Simulation summary

Task: estimate the rVV10 result for Hf3TiSe5Te3 [P3m1, No. 156].
Answer: volume 27.0 Å³/atom

Q: What does PET-MAD-S 1.6 (machine-learned potential) give for ordered W0.5Mo0.5O3 [R3m, No. 160] (+1% uniaxial strain along [0001])?
A: The volume is 14.2 Å³/atom.

Task: estimate the TM result for Re3SnGe2 [P6/mmm, No. 191] (on the lattice of Mn3SnGe2).
Answer: N(E) within ~0.2 eV of EF 0.694 states/eV per atom

Q: What does LDA give for CoGe2 [Cmce] (+3.6% shear strain between [001] and [100])?
A: The N(E) within ~0.4 eV of EF is 0.476 states/eV per atom.

Q: What does MS2 give for W5Fe [P4/mmm, No. 123]?
A: The calculated band gap is 0.00 eV.

Q: What does HSE give for Mg2Zn3S3Te2 [R3m, No. 160]?
A: The heat of formation is -1.01 eV/atom.

Q: What does rigid-ion Morse (force field) give for lithia [P4_2/mnm, No. 136] (started as P42/mnm)?
A: The volume is 10.0 Å³/atom.
In the lab, Li2O (Fm-3m) shows a volume of 8.22 Å³/atom (diffraction).

Task: estimate the r²SCAN result for LaYPdZn [Amm2, No. 38].
Answer: N(E) within ~0.2 eV of EF 0.954 states/eV per atom, mean magnitude of the group velocity on the Fermi surface 2.941 10⁵ m/s, isotropically averaged Drude plasma energy 3.479 eV and ⟨ρλ⟩ (orientational average) 15.20 10⁻¹⁶ Ω m²

Q: What does GGA-PBEsol give for Sc2PdCu2 [I4/mmm]?
A: The N(E) within ~0.2 eV of EF is 0.451 states/eV per atom.

Task: estimate the r²SCAN result for CaLaAgGa [F-43m, No. 216] (on the lattice of CaLaCuGa).
Answer: mean NN distance 3.171 Å and mean Ag-site bond distance (CN = 8) 3.171 Å

Q: What does r²SCAN give for SrAgAsO4 [Cmcm, No. 63]?
A: The cell parameter a is 6.100 Å, the b-axis length is 9.677 Å, the unit cell dimension c is 7.206 Å, the volumetric mass density is 5.222 g cm⁻³, the mean NN distance is 1.893 Å and the mean bond length at the As site for 4-fold coordination is 1.695 Å.

Task: estimate the r²SCAN result for SrMgAg5 [I-4m2, No. 119].
Answer: heat of formation -0.20 eV/atom